Simulation summary

formula & symmetry & case & functional & remark & computed E$_{g}$ (direct) [eV] & measured \\
\hline
ordered Hg$_{0.5}$Zn$_{0.5}$S & R3m, #160 & - & MS2 & - & 0.635 & - \\
Ga6TeSe2S3 & - & sheet, +1.6% uniaxial strain along a shortest lattice vector, other dimensions held & HSE06@PBE & - & 2.617 & - \\
MgCdGe2O4 & Pm & - & r2SCAN & - & 1.916 & - \\
zinc scandium aluminum oxide Zn$_{2}$ScAl$_{3}$O$_{8}$ & R$\bar{3}$m, #166 & - & HSE06 & - & 5.454 & - \\
cesium rubidium bismuth fluoride Cs$_{2}$RbBiF$_{6}$ & Fm$\bar{3}$m, #225 & -0.8% biaxial strain in the (001) plane & optB88-vdW & - & 4.962 & - \\
La3Y3TaNbO14 & P1 & - & HSE06@PBE & - & 5.171 & - \\
dibarium stannate & I4/mmm, #139 & on the lattice of Ba2PbO4 & HSE06@PBE & - & 4.164 & - \\
GeSi2O6 & C222 & - & PBE & - & 4.719 & - \\
Mg2Zn3O5 & Cm & +1.5% uniaxial strain along [100] & HSE06@PBE & - & 3.450 & Zn0.6Mg0.4O (alloy, wurtzite, P63mc): optical gap = 4.35 eV (film, 298 K, approximate, excitonic absorption edge, barrier layers, optical transmittance) \\
ordered Cd$_{0.5}$Hg$_{0.5}$Se & P3m1, #156 & +1% biaxial strain in the (0001) plane & r2SCAN+D4 & doubtful: the gap is so narrow that the bands may be crossed or inverted & 0.075 & - \\
SbAsSe2Te & - & sheet & HSE06 & - & 1.103 & - \\
Zn5Se3Te2 & Imm2 & - & HSE06@PBE & - & 1.644 & - \\
t-tellurium & - & - & r2SCAN & - & 0.508 & band gap = 0.33 eV (bulk) \\
yttrium scandium indium nitride Y$_{2}$Sc$_{2}$InN$_{5}$ & R3m, #160 & - & r2SCAN & - & 1.688 & - \\
ordered In$_{0.125}$Al$_{0.875}$N & P3m1, #156 & on the lattice of GaAl7N8 & HSE06@PBE & - & 2.625 & - \\
GeZr$_{3}$O$_{8}$ & Pmmm, #47 & - & PBE0 & - & 3.259 & - \\
double perovskite Pb$_{2}$MgTeO$_{6}$ & Fm$\bar{3}$m, #225 & - & r2SCAN & - & 3.409 & - \\
magnesium zinc oxide MgZn$_{2}$O$_{3}$ & Cm, #8 & +2.4% biaxial strain in the (100) plane, other dimensions held & HSE06@PBE & - & 3.175 & MgZn2O3 (alloy, P63mc): band gap = 3.99 eV (film, optical transmission) \\
ordered MgSe$_{0.25}$Te$_{0.75}$ & P3m1, #156 & +1.5% biaxial strain in the (0001) plane & HSE06@PBE & - & 2.722 & - \\
Ge2ZrTiO6 & Amm2 & - & HSE06 & - & 2.562 & - \\
ZnBaAsF & P4/nmm, #129 & - & PBE+D4 & - & 0.328 & - \\
ordered Mg$_{0.125}$Zn$_{0.875}$Te & Pm, #6 & - & HSE06@PBE & - & 2.225 & - \\
tin mercury sulfide SnHgS$_{2}$ & P$\bar{6}$m2, #187 & - & optB88-vdW & doubtful: the gap is so narrow that the bands may be crossed or inverted & 0.052 & - \\
MgBi2TiO6 & R3 & - & RPBE & - & 2.706 & - \\
ordered In$_{0.5}$Al$_{0.5}$N & P$\bar{4}$m2, #115 & - & PBEsol & - & 1.108 & In0.5Al0.5N (alloy, wurtzite, P63mc): optical gap = 2.56 eV (film, sputtered on sapphire, degenerate n-type 10^20-10^21 cm-3, Burstein-Moss shifted) \\
barium hafnium titanium oxide Ba$_{3}$Hf$_{2}$TiO$_{9}$ & P4/mmm, #123 & - & HSE06 & - & 3.357 & - \\
ordered AlAs$_{0.5}$Sb$_{0.5}$ & R3m, #160 & -0.8% biaxial strain in the (0001) plane & HSE06@PBE & - & 1.006 & - \\
mercury(II) telluride & P3$_{2}$21, #154 & - & HSE06 & - & 1.210 & HgTe (F-43m): band gap = 0.0 eV (300 K) \\
strontium calcium fluoride SrCa$_{2}$F$_{6}$ & I4/mmm, #139 & +1% biaxial strain in the (001) plane & LDA & - & 7.169 & - \\
α-mercury(II) sulfide & - & -2% biaxial strain in the (0001) plane & r2SCAN & - & 1.392 & unstrained HgS (cinnabar (alpha), P3121): band gap = 2.1 eV (direct) \\
ordered W$_{0.75}$Mo$_{0.25}$O$_{3}$ & Pmm2, #25 & - & PBE & - & 0.375 & - \\
4H diamond (carbon) & - & +0.8% uniaxial strain along [0001] & GW (G₀W₀@PBEsol) & - & 6.970 & unstrained C (diamond, Fd-3m): smallest direct gap = 7.12 eV (onset of direct absorption, natural diamond, optical absorption) \\